Calculated properties

When the zinc diphosphide(100) surface (Pna2$_1$) (4.6 Å thick layer) is calculated with r2SCAN+D3(BJ), the computed minimum vertical band gap is 2.091 eV. In the lab, bulk ZnP2 (P41212) shows a smallest direct gap of 2.46 eV (optical spectra).
When the SnTaO$_3$(100) surface (C2) (7.7 Å thick layer) is calculated with HSE12, the computed minimum vertical band gap is 1.328 eV.
When Sr2RuH6 (Fm-3m) is calculated with HSE06, the computed minimum vertical band gap is 3.697 eV.
We ran LDA on a two-dimensional structure of Sb$_2$STe$_2$ (R-3m) (layer count 2) and found that its computed minimum vertical band gap is 0.463 eV.